At the MACE-MPA-0 (machine-learned potential) level, monoclinic NbMo$_{2}$S$_{3}$Te$_{2}$Se [Cm] (remark: doubtful: it includes the strain energy of another functional's geometry) shows an enthalpy of formation of -0.64 eV/atom.

According to DFT-r2SCAN, TaNiCo2 [P4/mmm] has an enthalpy of formation of -0.19 eV/atom.

According to DFT-r2SCAN, orthorhombic Sr$_{2}$Cr$_{2}$O$_{5}$ [Pmmm] (FM) has an enthalpy of formation of -2.59 eV/atom.

According to OFR2, orthorhombic Ti$_{15}$Cd$_{6}$Bi$_{2}$As [Fmmm] (remark: doubtful: it includes the strain energy of another functional's geometry) has an enthalpy of formation of -0.13 eV/atom.

At the DFT-r2SCAN level, hexagonal YbRu$_{3}$B$_{2}$ [P6/mmm] (remark: doubtful: two programs disagree under PBEsol) shows an enthalpy of formation of -0.43 eV/atom.

At the SevenNet-l3i5 (machine-learned potential) level, tetragonal Lu$_{5}$Se$_{4}$S [I4/mmm] shows an enthalpy of formation of -1.64 eV/atom.

According to MACE-MPA-0 (machine-learned potential), monoclinic InAlTe$_{2}$ [Cm] has an enthalpy of formation of -0.39 eV/atom.

At the PET-MAD-S 1.6 (machine-learned potential) level, AlB4N3P2 [R3m] shows an enthalpy of formation of -0.62 eV/atom.

At the DFT-r2SCAN level, trigonal Ti$_{3}$Rh$_{2}$Cu [P$\bar{3}$m1] shows an enthalpy of formation of -0.56 eV/atom.

According to PET-MAD-S 1.6 (machine-learned potential), Ba2CdP2 [Cmc21] has an enthalpy of formation of -1.11 eV/atom.

At the DFT-PBEsol level, CoNiPt2 [P-1] shows an enthalpy of formation of -0.06 eV/atom.

According to r2SCAN+SOC, orthorhombic Cu$_{2}$InSn [Pmc2$_{1}$] (remark: doubtful: it includes the strain energy of another functional's geometry) has an enthalpy of formation of 0.05 eV/atom.

At the PET-OMat-S (machine-learned potential) level, CuGaSe2 [P42/m] shows an enthalpy of formation of -0.36 eV/atom. In the lab, CuGaSe2 (I-42d) shows a formation enthalpy of -0.8203 eV/atom.

At the MS-PBEl level, trigonal AlInCr$_{2}$O$_{8}$ [P$\bar{3}$m1] shows an enthalpy of formation of -1.75 eV/atom.

According to SevenNet-0 (machine-learned potential), tetragonal MgCdSe$_{2}$ [P4/mmm] has an enthalpy of formation of -0.83 eV/atom.

At the PET-OMAD-S (machine-learned potential) level, δ-WN [P$\bar{6}$m2] shows an enthalpy of formation of -0.29 eV/atom. Experiment gives WN (P-6m2) a formation enthalpy of -24.5 kJ/mol (δ, WC-type, 298 K).

At the RPA@r2SCAN level, Li2PbF6 [R3] (remark: doubtful: it includes the strain energy of another functional's geometry) shows an enthalpy of formation of -2.47 eV/atom.

According to DFT-HSE06, RuCo2Ni2Si10 [R3m] (remark: doubtful: it includes the strain energy of another functional's geometry) has an enthalpy of formation of -0.37 eV/atom.

According to DFT-r2SCAN, orthorhombic B$_{2}$PSb [Pmc2$_{1}$] has an enthalpy of formation of 0.02 eV/atom.

At the SevenNet-l3i5 (machine-learned potential) level, monoclinic Na$_{4}$NiPtSe$_{4}$ [Cm] shows an enthalpy of formation of -0.79 eV/atom.

According to DFT-r2SCAN, cubic LiBa$_{4}$Nb$_{3}$O$_{12}$ [Im$\bar{3}$m] has an enthalpy of formation of -3.16 eV/atom.

At the DFT-HSE06 level, FePd3 [I4/mmm] (remark: doubtful: it includes the strain energy of another functional's geometry) shows an enthalpy of formation of -0.33 eV/atom. Measurements on FePd3 (Pm-3m) find a formation enthalpy of -63.99 kJ/mol (high-temperature direct synthesis calorimetry).

According to DFT-HSE06, tetragonal Mn$_{4}$Pd$_{3}$Ni [I4/mmm] (remark: doubtful: it includes the strain energy of another functional's geometry) has an enthalpy of formation of -0.53 eV/atom.

At the DFT-PBEsol level, monoclinic Mn$_{4}$Fe$_{8}$NiPd [C2] (remark: doubtful) shows an enthalpy of formation of 0.04 eV/atom.